First-principles data

PbIn$_2$BaO$_6$ [R$\bar{3}$] | r2SCAN (remark: without LO-TO splitting) | ω$_{max}$(Γ) 511 cm-1
PbPdCl$_6$ [R$\bar{3}$m] | r2SCAN (remark: without LO-TO splitting) | ω$_{max}$(Γ) 321 cm-1
RePt8 [I4/mmm] | PBEsol (remark: without LO-TO splitting) | ω$_{max}$(Γ) 178 cm-1
rhombohedral selenium [R$\bar{3}$], at 6 GPa | rVV10 (remark: without LO-TO splitting) | ω$_{max}$(Γ) 195 cm-1 [lab value: Se (trigonal, P3121) at ambient pressure: highest zone-centre phonon 29.5 meV (A1 mode, Raman)]
BiTl$_2$Ag$_3$O$_6$ [C2/m], +0.8% biaxial strain in the (100) plane | HSE06 (remark: without LO-TO splitting) | ω$_{max}$(Γ) 546 cm-1
CsLaIn2I6 [R3] | LDA (remark: without LO-TO splitting) | ω$_{max}$(Γ) 137 cm-1
SnTi$_2$PbSrO$_8$ [Cm] | r2SCAN (remark: without LO-TO splitting) | ω$_{max}$(Γ) 667 cm-1
Ni$_3$Zr$_5$ [P4/mmm] | PET-OMat-S (machine-learned potential) (remark: without LO-TO splitting) | ω$_{max}$(Γ) 208 cm-1
ilmenite TiSnO$_3$ | PBEsol (remark: without LO-TO splitting) | ω$_{max}$(Γ) 684 cm-1 [lab value: highest zone-centre phonon 706 cm⁻¹ (powder, 300 K, Raman)]
ZnCa$_4$O$_5$ [I4], +3.6% shear strain between [001] and [110] | r2SCAN (remark: without LO-TO splitting) | ω$_{max}$(Γ) 453 cm-1
AuLuO$_2$ [P6$_3$/mmc] | PBEsol+U+D3 (remark: without LO-TO splitting) | ω$_{max}$(Γ) 692 cm-1
ZrScN$_2$ [P4/mmm], -1.5% uniaxial strain along [110], other dimensions held | HISS (remark: without LO-TO splitting) | ω$_{max}$(Γ) 577 cm-1
Pb$_2$Sn$_3$Si$_3$ [P3m1], on the lattice of Sn3Ge2Si3 | PBEsol (remark: without LO-TO splitting) | ω$_{max}$(Γ) 390 cm-1
Ba1 Sc2 Se6 Sr1 [Cm, #8] | PBEsol (remark: without LO-TO splitting) | ω$_{max}$(Γ) 270 cm-1
Y$_2$AsPSe$_8$ [C2] | SevenNet-0+D3(BJ) (machine-learned potential) (remark: doubtful: it relaxed to a cell whose proportions differ from the given one's by over 8%; without LO-TO splitting) | ω$_{max}$(Γ) 384 cm-1
Ga$_4$PAsSb$_2$ [Pmm2] | PBEsol+D4+SOC (remark: without LO-TO splitting) | ω$_{max}$(Γ) 330 cm-1
yttrium oxytelluride [I4/mmm], -1.6% biaxial strain in the (110) plane | PBEsol (remark: without LO-TO splitting) | ω$_{max}$(Γ) 541 cm-1
lead bismuth oxybromide [I4mm] | r2SCAN (remark: without LO-TO splitting) | ω$_{max}$(Γ) 429 cm-1
AuCuCa$_2$O$_4$ [P4/mmm] | PBEsol (remark: without LO-TO splitting) | ω$_{max}$(Γ) 815 cm-1
IrSF [P3m1] | r2SCAN+rVV10 (remark: without LO-TO splitting) | ω$_{max}$(Γ) 473 cm-1
VHfSi$_2$O$_7$ [C2], at 4.5 GPa | PET-OMat-S (machine-learned potential) (remark: without LO-TO splitting) | ω$_{max}$(Γ) 1175 cm-1
NbS2Br2 [P-1] | SevenNet-l3i5+D3(BJ) (machine-learned potential) (remark: without LO-TO splitting) | ω$_{max}$(Γ) 580 cm-1
scheelite scandium vanadate, -0.75% biaxial strain in the (001) plane | r2SCAN (remark: without LO-TO splitting) | ω$_{max}$(Γ) 847 cm-1 [lab value: unstrained ScVO4 (I41/a): highest zone-centre phonon 826.1 cm⁻¹ (powder, Raman)]
PbHgS$_2$ [P$\bar{4}$m2] | PBEsol (remark: without LO-TO splitting) | ω$_{max}$(Γ) 251 cm-1